DFT results

rhombohedral Lu4Ba3O9 (R3, no. 146), -1.2% isotropic strain within the (10-10) plane; PBEsol; strain energy: 3.179 meV per atom; mean in-plane stress (negative in compression): -2.702 GPa
orthorhombic BaAsF (Cmcm, no. 63), -1% isotropic strain within the (001) plane; PBEsol (remark: doubtful); DOS near E_F (about ±0.2 eV): 0.157 states/eV per atom
tetragonal RhIrW2 (P4/mmm, no. 123); LDA; lowest zone-centre optic mode frequency (negative when imaginary): 116.5 cm⁻¹
triclinic FeZnP2O7 (P1, no. 1); PBEsol+SOC; maximum spin magnetic moment on a single atom: 3.582 μ_B; largest magnitude of the atomic orbital moment μ_L: 0.122 μ_B
Ag4Mg2InGa (P4/mmm); r2SCAN+SOC; heat of formation: -0.1 eV/atom
orthorhombic ordered Sn0.2Ge0.1Si0.7 (Imm2, no. 44); r2SCAN (remark: doubtful: the gap is so narrow that the bands may be inverted); hole effective mass m_h* harmonically averaged over directions: 0.171 m_0
CaSn2Se3 (Immm), +0.75% shear strain between [001] and [010]; LDA; strain energy: 0.088 meV per atom; τ: 0.145 GPa
tetragonal ordered YTiSi0.75Ge0.25 (I4mm, no. 107); HSE03; DOS near E_F (about ±0.4 eV): 0.775 states/eV per atom
rhombohedral ordered In0.5Ga0.5S0.5Se0.5 (R3m, no. 160); r2SCAN+D4; electron effective mass m*: 0.18 m_0
orthorhombic Ag7CuGe (Imm2, no. 44); SevenNet-0 (machine-learned potential); transverse acoustic velocity v_T in polycrystalline form: 1.199 km s⁻¹; θ_D from the mean sound velocity: 156.7 K
tetragonal PbCdBe2Se4 (I-4, no. 82); HSE06 (remark: without LO-TO splitting); highest Γ-point phonon frequency: 468 cm⁻¹
monoclinic SnHgLi2SeTe3 (Cm, no. 8); HSE06; heat of formation: -0.6 eV/atom
trigonal BiNb2Li3O9 (P-3m1, no. 164); HSE06+BSE; ground-state direct-exciton binding energy: 0.501 eV; RI at 589 nm (incl. excitons): 2.291
wurtzite cadmium(II) selenide, uniaxial strain ∥ [11-20]: -1.5%; LDA; volume per atom: 27 Å³ per atom [lab value: unstrained CdSe (P63mc): volume = 28.05 Å³/atom (diffraction)]
Ba3In2O6 (I4/mmm), -2% biaxial strain in the (110) plane; MACE-MPA-0 (machine-learned potential); volume per atom: 18 Å³ per atom [lab value: unstrained Ba3In2O6 (I4/mmm): volume = 17.29 Å³/atom (diffraction)]
monoclinic scandium orthotantalate (P21/c, no. 14); PBEsol; ε_s: 62